First-principles data

Al₈Ag₂Ni₂W₃Ru (Fmmm) by DFT-r2SCAN => elastic Debye temperature 396.9 K
Y₂PdCu₃Ga₄ intermetallic (P4̄m2) by v2-sregTM => density of states within about 0.2 eV of the Fermi level 0.495 states/eV per atom
1T''-vanadium ditelluride, +2% biaxial strain in the (010) plane by BEEF-vdW => density of states within about 0.2 eV of the Fermi level 0.658 states/eV per atom, energy relative to the unstrained cell 4.024 meV/atom, mean in-plane stress, positive in tension 1.224 GPa
scandium nickel carbide ScNiC₂ (Amm2) by DFT-r2SCAN (remark: without LO-TO splitting) => highest zone-center phonon 1388 cm-1
Ga₆As₅Sb (Pm) by DFT-r2SCAN => formation energy -0.40 eV/atom
Cs2CuIrCl6 (Fm-3m) by DFT (LDA) (remark: doubtful: it includes the strain energy of another functional's geometry) => formation energy -1.37 eV/atom
TiC (titanium carbide) (P6̄m2) by DFT-r2SCAN => volume 10.8 Å³/atom [measured: TiC (Fm-3m): volume 10.13 Å³/atom (diffraction)]
Nb₃HfSi₂Ge₂ (Pm), +2.4% shear strain between [001] and [010] by MACE-MPA-0 (machine-learned potential) => energy relative to the unstrained cell 3.787 meV/atom, shear stress 3.069 GPa
Fe₂Co₃PdNi₂ intermetallic (Cmmm) by DFT-PBEsol => magnetic moment 1.48 μB/atom
lithium ruthenium oxide LiRuO₃ (P2₁/m) by SevenNet-0 (machine-learned potential) => lowest optical phonon at the zone centre (negative if imaginary) 58.48 cm⁻¹
C₂H₆Br₅SeTa (Cmc2₁), +1.6% biaxial strain in the (100) plane, other dimensions held by rVV10 => calculated band gap 1.87 eV
YCoGa₅ intermetallic (P4/mmm), +1.5% biaxial strain in the (001) plane by DFT-r2SCAN => volume 17.3 Å³/atom